First-principles data

MoNbV4 [F-43m, cubic] / vdW-DF3-opt2 / mean atomic volume 14.5 Å3/atom
PbGe4SeTe4 [I4/mmm, tetragonal] / r2SCAN / mean atomic volume 27.4 Å3/atom
K2HgSe [Fm-3m, cubic] / WC / mean atomic volume 30.2 Å3/atom
NbSe2 [R-3m, rhombohedral] / LDA / mean atomic volume 20.9 Å3/atom [measured: NbSe2 (P-6m2): volume 21.56 Å³/atom (diffraction)]
Hf2V3Mn [R-3m] / HSE06 / mean atomic volume 15.4 Å3/atom
WMnFeAl [F-43m] / PBEsol / mean atomic volume 12.2 Å3/atom
Sr2GeO4 [P2_1/m, monoclinic], at 2 GPa / vdW-DF3-opt1 / mean atomic volume 14.9 Å3/atom
Ni2PtAg3Bi6 [R-3, rhombohedral] / r2SCAN+rVV10 / mean atomic volume 22.8 Å3/atom